Benchmark for γ-brass Au9In4

### Density
| source | value | notes |
|---|---|---|
| r²SCAN | 15.07 g/cm³ | calculated |
| experiment | 15.6 g/cm³ | Al4Cu9 type |

### Lattice constant a
| source | value | notes |
|---|---|---|
| r²SCAN | 9.942 Å | calculated |
| experiment | 9.829 Å | Al4Cu9 type |
| experiment | 9.843 Å | high-temperature form, Cu9Al4 type, X-ray powder diffraction |
| experiment | 9.82 Å | γ' (γ-brass type), idealised formula of phase with homogeneity range |

### Volume
| source | value | notes |
|---|---|---|
| BEEF-vdW | 20.24 Å³/atom | calculated |
| PET-OMat-S (machine-learned potential) | 19.48 Å³/atom | calculated |
| r²SCAN | 18.9 Å³/atom | calculated |
| GGA-PBEsol | 18.39 Å³/atom | calculated |
| experiment | 18.34 Å³/atom | diffraction |